Calculated properties

Cd7STe6 [I-4m2], on the lattice of Hg7STe6
functional: HSE06
theoretical band gap: 1.43 eV

LiMgBN2 [I-4m2]
functional: AM05+U
elastic Debye temperature: 532.2 K

C21H12OS2 [P2/c]
functional: PBEsol+D3
theoretical smallest direct gap: 0.890 eV

RhAgCuAl5 [P3m1]
functional: PBEsol
volume: 15.4 Å³/atom

TiTaNiCu2 [P4/nmm], -1.2% (110) biaxial strain
functional: r²SCAN
strain normal to the (110) plane: 0.999 %

Ba4TiRuO8 [Cmmm], -1.5% uniaxial strain along [010]
functional: r²SCAN
volume: 15.3 Å³/atom

C9H8ClNO3 [P-1], at a pressure of 1.5 GPa
functional: HSE06+D3
volume: 9.7 Å³/atom
expt.: C9H8ClNO3 (P-1) at ambient pressure: volume = 10.76 Å³/atom (120 K, diffraction)

AgSnSb [P3m1], +1% (0001) biaxial strain
functional: PBEsol
theoretical band gap: 0.00 eV

Cu3Sb [P63/mmc]
functional: optB88-vdW
density of states within about 0.2 eV of the Fermi level: 0.248 states/eV per atom

β-MnB, ε_[010] = +0.75%, uniaxial
functional: r²SCAN
density of states within about 0.2 eV of the Fermi level: 0.213 states/eV per atom
spin polarisation near the Fermi level: -0.60 %
largest spin moment on one atom: 2.169 μB

Ge3Si6C [R3m], (0001) plane strained biaxially by +2%, remaining dimensions unchanged
functional: HLE17
theoretical band gap: 0.00 eV

TiTaNb [P3m1]
functional: PBEsol
bulk modulus: 167 GPa